Calculated properties

We ran r2SCAN+rVV10 on barium hafnium sulfide (C2/m, monoclinic) and found that its volume is 25.2 Å³/atom.
When Ba5Ga5As (P-6m2) is calculated with DFT (r2SCAN), the volume is 29.7 Å³/atom.
We ran r2SCAN+rVV10 on C₅H₅BrCuN₃O₂ (P2₁/c, monoclinic) and found that its volume is 11.0 Å³/atom. In the lab, it shows a volume of 11.58 Å³/atom (100 K, diffraction).
We ran DFT (r2SCAN) on Co₄DyB (P6/mmm, hexagonal) and found that its volume is 12.2 Å³/atom.
When Ti₂GaS₄ (Fd3̄m, cubic) is calculated with DFT (r2SCAN), the volume is 18.8 Å³/atom.
When Pd₈AsTe₂ (C2/m, monoclinic) is calculated with DFT (r2SCAN), the volume is 16.9 Å³/atom.
When Au9InBi2 (P-1) is calculated with DFT (r2SCAN), the volume is 20.7 Å³/atom.
When InPd₉La₂ (Cmmm, orthorhombic) is calculated with DFT (r2SCAN), the volume is 18.9 Å³/atom.
When Pd3Zn2 (P4/mmm) is calculated with DFT (r2SCAN), the volume is 14.1 Å³/atom.
When K2CaI4 (Pbam) is calculated with r2SCAN+rVV10, the volume is 41.9 Å³/atom.
We ran DFT (r2SCAN) on TlCd₃C₄O₁₂ (R32, rhombohedral) and found that its volume is 12.3 Å³/atom.
When Ga₃Zn₄La (P4/mmm, tetragonal) is calculated with DFT (r2SCAN), the volume is 18.5 Å³/atom.
When ThHg2 (P63/mmc) is calculated with DFT (r2SCAN), the volume is 25.9 Å³/atom. As measured, it has a volume of 24.96 Å³/atom (diffraction).
When NpCa₂F₈ (I4/mmm, tetragonal) is calculated with DFT (r2SCAN), the volume is 14.9 Å³/atom.
We ran DFT (r2SCAN) on Ni₂GeSe₃ (Imm2, orthorhombic) and found that its volume is 20.4 Å³/atom.
When Li3Sr2C6O6N6F (P63/m) is calculated with DFT (r2SCAN), the volume is 10.3 Å³/atom. Experimentally, Li3Sr2C6O6N6F (P63/m) has a volume of 10.32 Å³/atom (293 K, diffraction).
We ran DFT (r2SCAN) on Ba2YbIrO6 (Fm-3m) and found that its volume is 14.3 Å³/atom.
When TiNbPd2 (P4/mmm) is calculated with DFT (r2SCAN), the volume is 15.7 Å³/atom.
When Sn₃Ca₅Br (C2/m, monoclinic) is calculated with DFT (r2SCAN), the volume is 29.8 Å³/atom.
We ran DFT (r2SCAN) on Ir₃Rh₂Nb₃ (Pmmm, orthorhombic) and found that its volume is 15.3 Å³/atom.
When Sn₃Ga₂Sr₂ (Cmcm, orthorhombic) is calculated with DFT (r2SCAN), the volume is 28.6 Å³/atom.
When RuRhPt2 (I-4m2) is calculated with DFT (r2SCAN), the volume is 14.4 Å³/atom.
We ran r2SCAN+rVV10 on AgLaSrTe₂Se (Cmcm, orthorhombic) and found that its volume is 30.4 Å³/atom.
When SnRuCoZr (F4̄3m, cubic) is calculated with DFT (r2SCAN), the volume is 16.2 Å³/atom.